Calculated properties

Cd4Te3Se (P-43m), +1% biaxial strain in the (111) plane by revPBE -> calculated energy gap 0.5 eV
BaCu (Pm-3m) by revPBE (remark: doubtful: it includes the strain energy of another functional's geometry) -> total energy with respect to the P63/mmc structure 185.7 meV atom⁻¹
berthierite (FeSb2S4) by DFT (r2SCAN) -> atomic volume 20 Å³ per atom [lab value: volume = 21.65 Å³/atom (diffraction)]
CsHg4As3 (P4/mmm) by DFT (PBE) (remark: doubtful) -> length of lattice vector c 9.994 Å
Sc2GeSiO7 (Cm) by DFT (r2SCAN) -> ΔH_f -3.1 eV/atom
K3TiF7 (P4/mbm) by DFT (PBE) (remark: doubtful) -> directionally averaged hole effective mass (harmonic mean) 7.369 mₑ
InGa2Al2Sb5 (R3m), +2% biaxial strain in the (0001) plane by PET-MAD-S 1.6 (machine-learned potential) -> strain energy per atom 7.534 meV atom⁻¹, average in-plane stress (σ_xx + σ_yy)/2 (tensile > 0) 1.969 GPa
YScO3 (P3m1) by DFT (PBE) -> atomic volume 13 Å³ per atom
GaSbAs2 (P-4m2) by DFT (PBEsol) -> atomic volume 27 Å³ per atom
MgZn3O4 (P3m1) by DFT-LDA -> calculated energy gap 1.2 eV [lab value: Mg0.25Zn0.75O (alloy, wurtzite, P63mc): band gap = 3.8 eV (film, 300 K, optical absorption)]
TaNbAs2 (Imm2) by PET-OMat-S (machine-learned potential) -> bulk modulus K 168 GPa
NaCl-type SnSe by DFT (PBE) -> G_VRH 29.89 GPa, E_Hill 74.47 GPa, C11 125.7 GPa, C12 10.46 GPa, C44 18.64 GPa, Poisson's ratio ν_H in the Hill approximation 0.246 [lab value: SnSe (Pnma): shear modulus = 9.7 GPa (ultrasonic pulse echo), Young's modulus = 26.4 GPa (ultrasonic pulse echo); SnSe (α, Pnma): Poisson's ratio = 0.22]
HfTi2SiO8 (Pm) by MACE-MPA-0+D3(BJ) (machine-learned potential) -> atomic volume 10 Å³ per atom
Sr2RuSnO6 (I4/m), uniaxial [001] strain of +1%, laterally clamped by MACE-MPA-0 (machine-learned potential) -> strain energy per atom 0.991 meV atom⁻¹, longitudinal stress in uniaxial tension (+) or compression (−) 2.372 GPa
InBAl2Sb4 (Pm) by DFT-LDA -> atomic volume 27 Å³ per atom
LiInCl4 (R-3m), under an applied pressure of 6 GPa by DFT (PBEsol) -> change in cell volume -13.43 %